First-principles data

Calculations on Ag_{Rh}⁰ in Mg4Rh2Ag3 intermetallic (P-3m1, trigonal) (36-atom cell) with HSE06 yield a density of states within about 0.4 eV of the Fermi energy of 0.229 states/eV per atom. With LDA, we obtain for Sn_{In} (11-fold site) in Cu2In3 intermetallic (P-3m1, trigonal) (1 in 18) a density of states within about 0.4 eV of the Fermi energy of 0.337 states/eV per atom. With PBEsol, we obtain for Al_{Ir}⁰ (next to 4 Al and 8 Ir) in Ir6InAl intermetallic (P4/mmm, tetragonal) (32-atom cell) a density of states within about 0.4 eV of the Fermi energy of 0.953 states/eV per atom. Calculations on Br_{Se} (site 5 of 5) in NbW3Se5Te3 (P1, triclinic) (1 in 10) with rMS-RPBEl yield a density of states within about 0.4 eV of the Fermi energy of 0.345 states/eV per atom. Calculations on Ru2FeAl intermetallic (P4/mmm, tetragonal) with WC yield a density of states within about 0.4 eV of the Fermi energy of 0.707 states/eV per atom, a spin polarisation in the vicinity of the Fermi level of -1.36 % and a largest single-site spin moment (m_max) of 2.464 Bohr magnetons. Calculations on Si_{Ge} in scandium cobalt aluminum germanide (Sc2CoAl4Ge2) (I4/mmm, tetragonal) (1 in 8) with r2SCAN+rVV10 yield a density of states within about 0.4 eV of the Fermi energy of 0.281 states/eV per atom. With PBEsol, we obtain for V_{Co}⁰ in cobalt hafnium silicide (Co2Hf3Si4) (C2/m, monoclinic) (27-atom cell) a density of states within about 0.4 eV of the Fermi energy of 0.537 states/eV per atom. Calculations on Sc_{Ni} in fluorite-type NiSi2 (1 in 8) with rMS-RPBEl yield a density of states within about 0.4 eV of the Fermi energy of 0.317 states/eV per atom. With HSE06, we obtain for La6AlBi intermetallic (P4/mmm, tetragonal) a density of states within about 0.4 eV of the Fermi energy of 1.009 states/eV per atom. Calculations on Ti substituting for Ni in V3Ni (Pm-3n) (1 in 8) with OFR2 yield a density of states within about 0.4 eV of the Fermi energy of 1.224 states/eV per atom. Calculations on K_{Ba} in BaSr intermetallic (P6_3/mmc, hexagonal) (1 in 18) with HSEsol yield a density of states within about 0.4 eV of the Fermi energy of 1.189 states/eV per atom. Calculations on Rh3Cu (P-6m2) with PBEsol yield a density of states within about 0.4 eV of the Fermi energy of 1.440 states/eV per atom. Calculations on Al_{Zr} (site 2 of 2) in zirconium tantalum tungsten carbide (Zr2Ta2WC5) (Cm, monoclinic) (1 in 6) with r²SCAN yield a density of states within about 0.4 eV of the Fermi energy of 0.264 states/eV per atom. With HSE06, we obtain for Mg_{La}⁰ (site 3 of 3) in SrMg6La5 intermetallic (C2/m, monoclinic) (24-atom cell) a density of states within about 0.4 eV of the Fermi energy of 0.884 states/eV per atom. Calculations on Cr substituting for W (site 3 of 3) in Ta6W5Al (C2/m) (1 in 10) with PBEsol yield a density of states within about 0.4 eV of the Fermi energy of 0.678 states/eV per atom. With HSE06, we obtain for V_{Zr}⁰ in Zr4CoNi intermetallic (I422, tetragonal) (24-atom cell) a density of states within about 0.4 eV of the Fermi energy of 0.842 states/eV per atom. With GAM, we obtain for F_{C} in rock-salt HfC (6.25% F) a density of states within about 0.4 eV of the Fermi energy of 0.203 states/eV per atom. With BEEF-vdW, we obtain for Ru8SiGe3 (Pm, monoclinic) a density of states within about 0.4 eV of the Fermi energy of 0.919 states/eV per atom and an excess enthalpy over a mechanical mixture of Pnma Ru2Si and Pnma Ru2Ge of 4.469 meV atom⁻¹. Calculations on manganese carbide (Mn3C) (Pnma, orthorhombic) with r²SCAN yield a density of states within about 0.4 eV of the Fermi energy of 1.077 states/eV per atom. With HISS, we obtain for Nb substituting for Ta (11-fold site) in TaRuB (Pmma) (1 in 12) (remark: doubtful: the cells may differ in a second way, such as a distortion that only some of them made, so their differences needn't come from the stated change) a density of states within about 0.4 eV of the Fermi energy of 0.223 states/eV per atom. With r2SCAN+rVV10, we obtain for zirconium lead antimonide (Zr5Pb3Sb) (P6_3/mcm, hexagonal) a density of states within about 0.4 eV of the Fermi energy of 0.458 states/eV per atom. With HSE06, we obtain for Ti4In9Hg (Pm) (close pair) (remark: doubtful: the average over energy may be far from the value at the Fermi level itself, and can even change the other way) a density of states within about 0.4 eV of the Fermi energy of 0.540 states/eV per atom. Calculations on Sb_{Te} (site 1 of 4) in tungsten titanium molybdenum telluride (WTiMo2Te8) (P-6m2, hexagonal) (1 in 24) with LDA yield a density of states within about 0.4 eV of the Fermi energy of 0.378 states/eV per atom. Calculations on magnesium copper tin sulfide (MgCuSnS4) (Imma, orthorhombic) with HSE12 yield a density of states within about 0.4 eV of the Fermi energy of 0.519 states/eV per atom. Calculations on zinc nickel selenide (ZnNi2Se4) (I4_1/amd, tetragonal) with OFR2 yield a density of states within about 0.4 eV of the Fermi energy of 0.632 states/eV per atom. With LDA, we obtain for cesium cobalt chloride (CsCoCl3) (P6_3/mmc, hexagonal) a density of states within about 0.4 eV of the Fermi energy of 0.700 states/eV per atom, a spin polarisation in the vicinity of the Fermi level of -77.49 % and a largest single-site spin moment (m_max) of 2.367 Bohr magnetons. When it is measured, the ordered moment is 3.11 μB (for Co, extrapolated to 0 K, by neutron diffraction, on a single crystal). With HSE06, we obtain for Ge_{Al} (site 1 of 3) in InAl5 intermetallic (P4/mmm, tetragonal) (1 in 20) a density of states within about 0.4 eV of the Fermi energy of 0.371 states/eV per atom. With r²SCAN, we obtain for CaPt2 (P63/mmc) a density of states within about 0.4 eV of the Fermi energy of 0.514 states/eV per atom. With HSE12s, we obtain for RhCoAl2 intermetallic (Fm-3m, cubic) a density of states within about 0.4 eV of the Fermi energy of 0.247 states/eV per atom. With HSE06, we obtain for V_{Au}⁰ (site 2 of 3) in MnAu7 intermetallic (I4/mmm, tetragonal) (32-atom cell) a density of states within about 0.4 eV of the Fermi energy of 0.261 states/eV per atom, a net magnetic moment of the simulation cell (spin only) of 0.075 Bohr magnetons and a largest single-site spin moment (m_max) of 4.628 Bohr magnetons. Calculations on Ca3Mg2Ag intermetallic (P4/mmm, tetragonal) with LDA yield a density of states within about 0.4 eV of the Fermi energy of 0.801 states/eV per atom. With PBEsol, we obtain for a neutral Ni vacancy (site 1 of 2) in TaNi6Zn (P-6m2) (24-atom cell) (remark: doubtful: the average over energy may be far from the value at the Fermi level itself, and can even change the other way) a density of states within about 0.4 eV of the Fermi energy of 0.780 states/eV per atom.